First-principles data

Calculations on Zn7Ta (No. 225) (+3% uniaxial deformation along [111], cell otherwise fixed) with r²SCAN yield an electronic DOS in a window of about ±0.2 eV centered on the Fermi energy of 0.261 states/eV per atom and a σ (uniaxial, tension positive) of 5.108 GPa.
With GGA-PBEsol, we obtain for Mg2GeS4 (No. 164) a CBM effective mass of 0.26 m0.
Calculations on TcCs3O4 (No. 121) with HSE yield a calculated band gap Eg of 2.16 eV.
With MACE-MPA-0 (machine-learned potential), we obtain for PdCo3Fe (No. 2) (P-1-type order, 75% pairs of dissimilar atoms) a V/N of 12.2 Å^3/atom.
Calculations on C5H8Se3 (No. 15) with r²SCAN+D3(BJ) yield a hole effective mass mh* harmonically averaged over directions of 1.909 m0.
Calculations on In2Zn (No. 225) with SCAN yield a calculated band gap Eg of 0.00 eV.
Calculations on ZnHg2BeTe4 (No. 115) with HSE12 yield a calculated min. direct gap of 1.507 eV.
Experiment gives C10H2Cl2O2S2 (P21/c) at ambient pressure a volume of 14.55 Å³/atom (100 K, diffraction). With rVV10, we obtain for C10H2Cl2O2S2 (No. 14) (8 GPa) a V/N of 10.9 Å^3/atom.
Calculations on RhBiSe (P213) (+3% biaxial strain in the (111) plane) with HSE yield a calculated min. direct gap of 0.945 eV, a total energy per atom referenced to zero strain of 22.01 meV per atom and a mean biaxial stress (tension positive) of 5.518 GPa.
With rigid-ion Morse (force field), we obtain for ZrTiO4 (I41md) (at 9 GPa) a V/N of 11.3 Å^3/atom.
Calculations on rhombohedral graphite (C) (R-3m) (+1.5% uniaxial strain along [11-20]) with LDA yield a total energy per atom referenced to zero strain of 5.295 meV per atom and a σ (uniaxial, tension positive) of 15.71 GPa.
Calculations on SrCu2S4 (I41/a) with GGA-PBEsol yield an enthalpy of formation of -0.63 eV per atom.
Calculations on Al4B3Sb7 (No. 44) with r²SCAN yield a density ρ of 4.840 g cm⁻³, a mean NN distance of 2.422 Å, a cell length a of 4.057 Å, a b-axis length of 28.44 Å, a unit-cell parameter c of 5.903 Å and a Sb-site bond distance averaged over the first neighbor shell of 2.454 Å.
With MACE-MPA-0 (machine-learned potential), we obtain for Mg2Zn5O7 (Imm2) (Imm2 order with 43% unlike pairs) an enthalpy of formation of -1.91 eV per atom.
Calculations on C10H8As3O6Nb (No. 5) with LDA yield a calculated min. direct gap of 1.639 eV.
Calculations on SnIn3Cu12 (No. 123) with LDA yield an electronic DOS in a window of about ±0.4 eV centered on the Fermi energy of 0.295 states/eV per atom.
Experiment gives unstrained CdS (F-43m) a volume of 24.81 Å³/atom (diffraction). With SevenNet-l3i5+D3(BJ) (machine-learned potential), we obtain for rock-salt CdS (No. 225) (-1.5% biaxial strain parallel to (110)) a V/N of 19.7 Å^3/atom.
Calculations on CrPTe3 (No. 12) (+2% biaxial strain parallel to (001)) with rev-vdW-DF2 yield a cell length a of 7.000 Å, a b-axis length of 11.96 Å, a unit-cell parameter c of 6.963 Å, a density ρ of 5.630 g cm⁻³, a mean NN distance of 2.587 Å and a shortest Cr nearest-neighbour distance of 2.724 Å.
With PET-OMAD-S (machine-learned potential), we obtain for TlCs2I3 (No. 71) a softest optical mode frequency at q = 0 (negative if unstable) of -27.38 cm^-1.
Calculations on Cs2N3I (No. 127) (using the Cs2N3Br cell parameters) with SevenNet-0 (machine-learned potential) yield an incompressibility of 14 GPa.
With HSE, we obtain for LaAlO (P4/nmm) (-1% biaxial strain in the (001) plane) an electronic DOS in a window of about ±0.2 eV centered on the Fermi energy of 0.382 states/eV per atom.
With GGA-PBEsol, we obtain for Rh8V (No. 139) a calculated band gap Eg of 0.00 eV.
Calculations on AlFeMnV (No. 216) with MS-PBEl (remark: doubtful) yield an electronic DOS in a window of about ±0.2 eV centered on the Fermi energy of 0.620 states/eV per atom, a mean Fermi velocity ⟨vF⟩ of 2.083 10⁵ m/s, a near-EF spin polarization of -98.65 % and a max. atomic spin moment ms of 1.198 μ_B.
With HISS, we obtain for Pt4S (P-421c) a calculated band gap Eg of 0.00 eV.
With HSE06@PBE, we obtain for a 2D sheet of Sb2S3 (-0.8% uniaxial strain along the shortest lattice vector) a calculated min. direct gap of 2.243 eV.
Calculations on Ca2SiTe4 (P2/m) with LDA yield an electronic DOS in a window of about ±0.4 eV centered on the Fermi energy of 0.520 states/eV per atom.
With HSE, we obtain for orthorhombic perovskite MoSrO3 (No. 74) (shear strain of +4.5% between the [100] and [001] directions) a calculated band gap Eg of 0.00 eV.
Calculations on Ti3SnN (Cmcm) with GGA-PBEsol yield an electronic DOS in a window of about ±0.2 eV centered on the Fermi energy of 0.611 states/eV per atom, a GH of 72.49 GPa, an E_Hill of 187.4 GPa, a Hill-averaged Poisson ratio of 0.293, a polycrystalline longitudinal elastic wave velocity vl of 6.276 km s⁻¹ and a shear sound speed (polycrystalline) of 3.398 km s⁻¹.
With DD-r²SCANH, we obtain for Sn2BO3Br (No. 150) (using the Pb2BO3Br cell parameters) a calculated min. direct gap of 4.339 eV.
Calculations on Nb4P5 (No. 87) (+1% biaxial strain parallel to (001)) with GGA-PBEsol yield an electronic DOS in a window of about ±0.2 eV centered on the Fermi energy of 0.529 states/eV per atom, a total energy per atom referenced to zero strain of 3.254 meV per atom and a mean biaxial stress (tension positive) of 3.454 GPa.
With GGA-PBEsol, we obtain for GaAlNAs (No. 25) an electronic DOS in a window of about ±0.4 eV centered on the Fermi energy of 0.167 states/eV per atom.
Calculations on ZnRu3Zr8 (No. 123) with r²SCAN yield a V/N of 19.4 Å^3/atom.